Calculated properties

crystal	symmetry	case	functional	calculated E_gap [eV]	experiment
NbNiSi	F-43m	-	DFT (r2SCAN)	0.00	-
LaSi2NbO8	I-4m2	(100)-oriented surface, t_film = 3.4 Å	HSE06@PBE	3.50	-
ZnGeO3	C2/m	-	rVV10	1.16	-
HfO2	P42/nmc	(100) surface, 3.6 Å film	DFT (LDA)	3.78	bulk HfO2 (phase not stated): band gap = 5.8 eV
LaCoSi	P4/nmm	(100)-oriented surface, t_film = 6.0 Å	DFT (PBEsol)	0.00	-
Li2AgCd	-	(110) film, about 9 Å thick, with Hg for the outermost Ag	DFT (PBEsol)	0.00	-
ordered Sn0.5Si0.5O2	Pmn2_1	-	hybrid DFT (HSE06)	3.47	-
GeBi2Te4	R-3m	-	hybrid DFT (HSE06)	1.02	band gap = 0.23 eV
In2GaP3	Imm2	(010)-oriented surface, t_film = 6.1 Å	HSE06@PBE	1.15	-
gallium(II) sulfide	P6_3mc	2D sheet, 3-layer-thick film	DFT (LDA)	1.71	GaS (2H hexagonal, P63/mmc): band gap = 2.7 eV (few layers, 5 layers, spectroscopic imaging ellipsometry)
As4Te3Se3	-	sheet	GLLB-SC	1.95	-
rubidium borohydride	-	slab model of the (001) surface, with a thickness of about 10 Å, orientation given in the ordered crystal's own axes	hybrid DFT (HSE06)	6.72	-
ordered Ge0.5Si0.5O2	P2_1/c	-	DFT (PBE)	2.96	-
In2GaNAs2	Imm2	(100)-oriented surface, t_film = 3.8 Å	PBE+D4	1.55	-
tetragonal strontium titanate	I4/mcm	-	revTPSS	1.99	band gap = 3.22 eV (perovskite, single crystal, 8 K, photoluminescence)
ordered AlP0.5Sb0.5	R3m	-	WC	0.32	-
barium carbonate	Pnma	(001)-oriented surface, t_film = 8.9 Å	HSE06@PBE	4.89	-
antifluorite Na2Se	Fm-3m	(110) surface, 14.5 Å film	HSE06@PBE	2.78	-
La2GeBr2	R-3m	2D sheet, 3-layer-thick film	r2SCAN+D3(BJ)	0.65	-
Au3AgIn	P3m1	(11-20)-oriented surface, t_film = 4.6 Å	DFT (PBEsol)	0.00	-
ordered Mg0.5Zn0.5Si0.5Ge0.5O3	R3	-	mBJ	5.25	-
TlAlPAs	P3m1	-	PBE0@PBE	1.34	-
palladium diselenide	Pa-3	(001)-oriented surface, t_film = 15.8 Å	DFT (LDA)	0.00	bulk PdSe2 (Pbca): band gap = 0.4 eV (thermal gap)
silver	R-3m	(11-20)-oriented surface, t_film = 7.1 Å	SCC-DFTB (tight binding)	0.00	bulk Ag (phase not stated): band gap = 0 eV (a metal, no gap)
BiSb3Se2Te4	Pm	sheet, 1 layer	PBE+D3(BJ)	0.93	-
zinc-blende boron phosphide	-	-	DFT (PBEsol)	1.11	band gap = 2.1 eV
SrMgScCd	-	slab model of the (110) surface, thickness of about 8 Å, with substitution of the outermost Sr by Ba	DFT (LDA)	0.00	-
cobalt	-	slab model of the (111) surface, approximately 14 Å thick	DFT (PBE)	0.00	-
Sn2Ta2O7	Fd-3m	-	PBE0	2.98	-
magnesium sulfide	F-43m	-	DFT (r2SCAN)	4.15	-
GaAlAs2	P3m1	(11-20) surface, 6.0 Å film	HSE06@PBE	1.46	-
LaScTe	P4/nmm	-	DFT (r2SCAN)	0.00	-